Simulation summary

triclinic CdSb6S8I4 [P-1] by r²SCAN -> lattice constant a 8.201 angstrom, b 9.089 angstrom, c 9.092 angstrom
triclinic SnGe13 [P1] by r²SCAN -> lattice constant a 4.058 angstrom, b 9.081 angstrom, c 9.944 angstrom
monoclinic Hg2Mo2O7 [P2/c], Zn_Hg, on 1 of 8 sublattice sites by HSE -> lattice constant a 6.025 angstrom, b 4.012 angstrom, c 14.54 angstrom, average distance from the dopant site to its nearest neighbor 1.893 angstrom, relative change in mean atomic volume -2.011 %
rhombohedral Mo3Si5C8 [R3m], P_Si (site 4 of 5), 5% P doping by r²SCAN -> lattice constant a 3.090 angstrom, c 65.31 angstrom, avg. dopant–NN distance (4 neighbors) 1.824 angstrom, relative change in mean atomic volume -0.347 %
CuHg2InS4 [Pmn21], Zn substituting for Cu, 1 in 4 by r²SCAN -> lattice constant a 8.045 angstrom, b 7.098 angstrom, c 6.702 angstrom, avg. dopant–NN distance (4 neighbors) 2.358 angstrom, relative change in mean atomic volume 1.663 %
orthorhombic Na2CoS2 [Ibam], Sb_S, on 1 of 12 sublattice sites by GGA-PBEsol -> lattice constant a 6.253 angstrom, b 11.42 angstrom, c 5.467 angstrom, avg. dopant–NN distance (2 neighbors) 2.435 angstrom, relative change in mean atomic volume 1.385 %
cubic Co3Sn7 [Im-3m], Ga_Sn (7-fold site), on 1 of 28 sublattice sites by r²SCAN -> lattice constant a 9.134 angstrom, avg. dopant–NN distance (7 neighbors) 2.744 angstrom, relative change in mean atomic volume -1.070 %
HfFeAl5 [P4/mmm], Zn substituting for Fe, 1 in 4 by r²SCAN -> lattice constant a 4.112 angstrom, c 6.674 angstrom, avg. dopant–NN distance (8 neighbors) 2.517 angstrom, relative change in mean atomic volume 1.601 %
hexagonal Sr3Ca3As4P2 [P-62m], Si_P, on 1 of 6 sublattice sites by r²SCAN -> lattice constant a 7.991 angstrom, c 6.094 angstrom, average distance from the dopant site to its nearest neighbor 2.353 angstrom, relative change in mean atomic volume 0.714 %
rhombohedral CaPd4In2Sn [R-3m] by r²SCAN -> lattice constant a 4.710 angstrom, c 23.05 angstrom
monoclinic ordered AlAs0.5Sb0.5 [Pm] by r²SCAN -> lattice constant a 7.260 angstrom, b 4.195 angstrom, c 10.28 angstrom, conventional unit cell angle β 90.04 degrees
tetragonal Mg4Zn3O7 [I4/mmm], Ag_Zn (site 2 of 2), 6.67% Ag doping by r²SCAN -> lattice constant a 2.989 angstrom, c 30.01 angstrom, avg. dopant–NN distance (6 neighbors) 2.265 angstrom, relative change in mean atomic volume 0.946 %
hexagonal Mg2RhSn [P6_3/mmc], Pd_Rh, on 1 of 8 sublattice sites by r²SCAN -> lattice constant a 4.536 angstrom, c 8.645 angstrom, avg. dopant–NN distance (11 neighbors) 2.898 angstrom, relative change in mean atomic volume 0.293 %
orthorhombic KInS [Cmcm], As_S, on 1 of 12 sublattice sites by r²SCAN -> lattice constant a 3.982 angstrom, b 14.99 angstrom, c 6.041 angstrom, avg. dopant–NN distance (2 neighbors) 2.591 angstrom, relative change in mean atomic volume 0.993 %
BaIr4In6, (001)-oriented slab, ~10 Å thick, indexed on the ordered crystal's axes by GGA-PBEsol -> lattice constant a 6.990 angstrom, average distance from each atom to its closest neighbor 2.673 angstrom, vertical distance between the top and bottom atoms 8.859 angstrom
tetragonal Cu6ZnO8 [I4/mmm], F_O, on 1 of 16 sublattice sites by r²SCAN -> lattice constant a 6.391 angstrom, c 9.041 angstrom, avg. dopant–NN distance (3 neighbors) 1.961 angstrom, relative change in mean atomic volume 1.244 %
orthorhombic RbAu2PSe4 [I222] by HSE -> lattice constant a 6.436 angstrom, b 8.527 angstrom, c 9.013 angstrom, ρ 5.547 g/cm^3, average distance from each atom to its closest neighbor 2.464 angstrom, smallest interatomic separation 2.233 angstrom
triclinic Ca3Cu8Ga3 [P-1] by r²SCAN -> lattice constant a 4.202 angstrom, b 7.797 angstrom, c 7.995 angstrom
KBH4 [P42/nmc], Sn substituting for B, 1 in 8 by r²SCAN -> lattice constant a 4.803 angstrom, c 6.668 angstrom, avg. dopant–NN distance (4 neighbors) 1.757 angstrom, relative change in mean atomic volume 7.194 %
cubic MgRuCoGe [F-43m] by r²SCAN -> lattice constant a 5.914 angstrom
InSnTe [R-3m] by r2SCAN+D3(BJ) -> lattice constant a 4.457 angstrom, c 37.66 angstrom, ρ 5.553 g/cm^3, average distance from each atom to its closest neighbor 2.814 angstrom, avg. interlayer spacing 12.55 angstrom
V4GeSiN2 [P-6m2] by r²SCAN -> lattice constant a 2.954 angstrom, c 11.97 angstrom
trigonal Pt2In3 [P-3m1], Ag_Pt, 16.7% Ag doping by r²SCAN -> lattice constant a 4.603 angstrom, c 5.567 angstrom, avg. dopant–NN distance (11 neighbors) 2.949 angstrom, relative change in mean atomic volume 1.573 %
orthorhombic Y2Ni4ZnAs3 [C222], Cu_Ni (site 2 of 3), on 1 of 12 sublattice sites by r²SCAN -> lattice constant a 5.631 angstrom, b 5.638 angstrom, c 9.844 angstrom, avg. dopant–NN distance (4 neighbors) 2.435 angstrom, relative change in mean atomic volume 0.530 %
orthorhombic Sc4As3S [Cmmm] by r²SCAN -> lattice constant a 7.659 angstrom, b 10.82 angstrom, c 3.828 angstrom
cubic AuAg7 [Fm-3m] by r²SCAN -> lattice constant a 8.212 angstrom
scheelite-type scandium vanadate [I4_1/a], Ni_Sc, on 1 of 10 sublattice sites by r²SCAN -> lattice constant a 4.831 angstrom, c 10.66 angstrom, avg. dopant–NN distance (8 neighbors) 2.216 angstrom, relative change in mean atomic volume -0.504 %
orthorhombic ordered NbW0.5Mo1.5 [Cmmm] by r²SCAN -> lattice constant a 4.525 angstrom, b 13.56 angstrom, c 6.396 angstrom
Pb6SSe3Te2 [Pmm2], Ga substituting for Pb (site 1 of 6), 1 in 24 by r²SCAN -> lattice constant a 4.406 angstrom, b 6.246 angstrom, c 13.37 angstrom, avg. dopant–NN distance (6 neighbors) 3.044 angstrom, relative change in mean atomic volume -0.774 %
triclinic In4PAs2Sb [P1], Te_P, on 1 of 4 sublattice sites by r²SCAN -> lattice constant a 4.413 angstrom, b 7.596 angstrom, c 7.670 angstrom, avg. dopant–NN distance (4 neighbors) 2.932 angstrom, relative change in mean atomic volume 3.023 %
trigonal PrAl2Si2 [P-3m1] by GGA-PBEsol -> lattice constant a 4.163 angstrom, c 6.769 angstrom, ρ 4.103 g/cm^3, average distance from each atom to its closest neighbor 2.595 angstrom, smallest interatomic separation 2.498 angstrom [lab value: a = 4.21, c = 6.842 Å (X-ray powder diffraction)]
tetragonal Y2Pd5Ag [I4/mmm] by r²SCAN -> lattice constant a 5.893 angstrom, c 8.036 angstrom